First-principles data

crystal; space group; functional; formation energy from the elements [eV per atom]; experimental value
GaAl2N3; Cm, no. 8; r2SCAN+rVV10; -1.35; -
BaSrY4O8; Pmc21, no. 26; r2SCAN; -3.60; -
C1b MnPtSb; -; r2SCAN; -0.61; -
Heusler ScPd2Sn; Fm-3m, no. 225; r2SCAN; -0.88; -
CdFe2O4 spinel ferrite; -; r2SCAN+U; -1.58; formation enthalpy = -1069.8 kJ/mol, or -1.584 eV/atom
La3ZnCl3; Pm-3m, no. 221; r2SCAN+rVV10; -1.77; -
Ca4Al2Si2O11; R-3c, no. 167; r2SCAN+rVV10; -3.35; -
Ca3Ga2P4; C2/c, no. 15; r2SCAN; -1.05; -
Sr3Y(BO3)3; R-3, no. 148; HSE06; -3.04; -
Ta3Te2; I4/mmm; r2SCAN; -0.28; -
Bi3Se4; R-3m; optB86b-vdW; -0.32; formation enthalpy = -204.5 kJ/mol (powder, 298 K, EMF of concentration cells)
chalcopyrite CdSnAs2; -; r2SCAN; -0.20; formation enthalpy = -60.7 kJ/mol
CaSO3; R-3, no. 148; r2SCAN; -2.27; CaSO3 (phase not stated): formation enthalpy = -1159.4 kJ/mol (298 K)
InGa7As8; F-43m, no. 216; r2SCAN+rVV10; -0.42; -
Ge5Te6; R-3m; rev-vdW-DF2; -0.08; -
titanite-type CaAlSiO4F; -; r2SCAN; -3.44; formation enthalpy = -2728 kJ/mol (298.15 K, thermodynamic retrieval using the calorimetric entropy)
Cr4O(PO4)2; P21/c, no. 14; r2SCAN+U; -2.16; -
pyrite-type PdSb2; -; r2SCAN+rVV10; -0.35; -
AgPd2Se3; P-3m1; r2SCAN; -0.32; -
post-spinel NaRu2O4; -; r2SCAN; -1.29; -
Chevrel-phase NaMo6Se8; -; PBEsol; -0.62; -
rock-salt SnS; Fm-3m; r2SCAN; -0.39; SnS (Pnma): formation enthalpy = -100 kJ/mol (298 K)
MgTiN2; R-3m, no. 166; HSE06; -1.45; -
SrGa2Br6; R3, no. 146; r2SCAN+rVV10; -1.36; -